Computed values

Calculations on Sm2ZnVO6 [P4/mmm] with PET-OMat-S (machine-learned potential) (remark: without LO-TO splitting) yield a top zone-centre optical mode of 719 cm^-1.
Calculations on B2 RuAl [Pm-3m] (-1.2% biaxial strain in the (001) plane) with MACE-MPA-0 (machine-learned potential) (remark: without LO-TO splitting) yield a top zone-centre optical mode of 303 cm^-1.
With PET-MAD-S 1.6 (machine-learned potential), we obtain for tin triphosphide [No. 166] (under 2 GPa pressure) (remark: without LO-TO splitting) a top zone-centre optical mode of 392 cm^-1.
With DFT-LDA, we obtain for rock-salt MgSe [Fm-3m] (remark: without LO-TO splitting) a top zone-centre optical mode of 198 cm^-1.
With DFT (PBE), we obtain for magnesia [No. 225] (remark: without LO-TO splitting) a top zone-centre optical mode of 373 cm^-1. When it is measured, the highest zone-centre phonon is 401 cm⁻¹ (rocksalt, powder, IR absorption).
With MACE-MPA-0 (machine-learned potential), we obtain for CuAuSn8 [No. 21] (remark: without LO-TO splitting) a top zone-centre optical mode of 130 cm^-1.
With MACE-MPA-0 (machine-learned potential), we obtain for HfNbO4 [Pc] (remark: without LO-TO splitting) a top zone-centre optical mode of 632 cm^-1.
Calculations on ZrMoS4 [No. 187] ((0001) in-plane biaxial strain of -0.8%) with DFT-LDA (remark: without LO-TO splitting) yield a top zone-centre optical mode of 435 cm^-1.
Calculations on Ge4C [No. 119] with DFT (PBEsol) (remark: without LO-TO splitting) yield a top zone-centre optical mode of 542 cm^-1.
Calculations on NaLaTi2O6 [P4/mmm] with MACE-MPA-0 (machine-learned potential) (remark: without LO-TO splitting) yield a top zone-centre optical mode of 781 cm^-1.
With PET-OMAD-S (machine-learned potential), we obtain for InGa2AlSb4 [No. 6] (remark: without LO-TO splitting) a top zone-centre optical mode of 305 cm^-1.
With DFT (PBEsol), we obtain for YAu3 [No. 221] (remark: without LO-TO splitting) a top zone-centre optical mode of 151 cm^-1.
With DFT (PBE), we obtain for NaLi3H4 [No. 47] ((100) in-plane biaxial strain of -0.75%) (remark: without LO-TO splitting) a top zone-centre optical mode of 1154 cm^-1.
With DFT (PBEsol), we obtain for Cs2AgAsCl6 [No. 123] (remark: without LO-TO splitting) a top zone-centre optical mode of 252 cm^-1.
With MACE-MPA-0 (machine-learned potential), we obtain for a sheet of GeS (+3% biaxial strain in its plane) (remark: without LO-TO splitting) a top zone-centre optical mode of 309 cm^-1.
With DFT (PBEsol), we obtain for cubic strontium titanium oxide (+2% [110] uniaxial strain, lateral dimensions fixed) (remark: without LO-TO splitting) a top zone-centre optical mode of 522 cm^-1. In the lab, unstrained SrTiO3 (cubic perovskite, Pm-3m) shows a highest zone-centre phonon of 544 cm⁻¹ (single crystal, 300 K, infrared ellipsometry).